compound; space group; functional; heat of formation [eV/atom]; observed
calcium tantalum niobium oxide (CaTaNbO4); Pmc21, No. 26; DFT-r2SCAN; -2.90; -
alpha-SnWO4; -; r2SCAN+U; -1.97; SnWO4 (phase not stated): formation enthalpy -1163 kJ/mol (298 K)
Rb3KLi2Fe2F12; Pn-3m, No. 224; DFT-r2SCAN; -2.97; -
Pr2MoB2O9; P-1, No. 2; DFT-HSE06; -2.83; -
strontium beryllium iodide (SrBeI4); Pnna, No. 52; r2SCAN+rVV10; -1.28; -
Bi2SeS2; Pnma, No. 62; DFT-r2SCAN; -0.42; -
rubidium sodium niobium selenide (RbNaNb2Se4); P21/m, No. 11; r2SCAN+rVV10; -1.14; -
Ge2SbTe2; R3m, No. 160; r2SCAN+rVV10; -0.03; -
BaAgCrTeO6; R3, No. 146; DFT-r2SCAN; -1.68; -
Zr2Ta2O9; P2/m; DFT-r2SCAN; -3.36; -
Hf6Po2S; P-3m1, No. 164; DFT-r2SCAN; -0.47; -
Tm3O4F; C2/m, No. 12; DFT-r2SCAN; -4.07; -
lithium vanadium nitride (LiVN2); I-42d, No. 122; DFT-r2SCAN; -1.00; -
Ga-Al compound GaAl4; I4/m, No. 87; DFT-r2SCAN; 0.05; -
Zn2Si7P2S; P-4m2, No. 115; DFT-HSE06; -0.26; -
Ag2ZnSnS4; Pmn21; r2SCAN+rVV10; -0.47; -
Lu-Sc-Mg-Ir compound Lu3Sc4MgIr8; P4/mmm, No. 123; DFT-r2SCAN; -0.99; -
nickel scandium nitride (NiSc4N3); Cmcm, No. 63; DFT-r2SCAN; -1.70; -
lithium cobalt oxide (LiCoO2); Fd-3m, No. 227; r2SCAN+U; -1.70; LiCoO2 (R-3m): formation enthalpy -679.6 kJ/mol (powder, 300 K)
Au-Sn compound Au3Sn2; R-3m, No. 166; r2SCAN+rVV10; -0.06; -
BiFeO3; Pna21; DFT-HSE06; -1.43; -
Ag-Zn-In compound AgZnIn4; P4/nbm, No. 125; DFT-r2SCAN; -0.01; -
Sc2Hf2C3Cl2; P-3m1, No. 164; DFT-r2SCAN; -1.48; -
Na2TiOS2; P21/c, No. 14; r2SCAN+rVV10; -1.94; -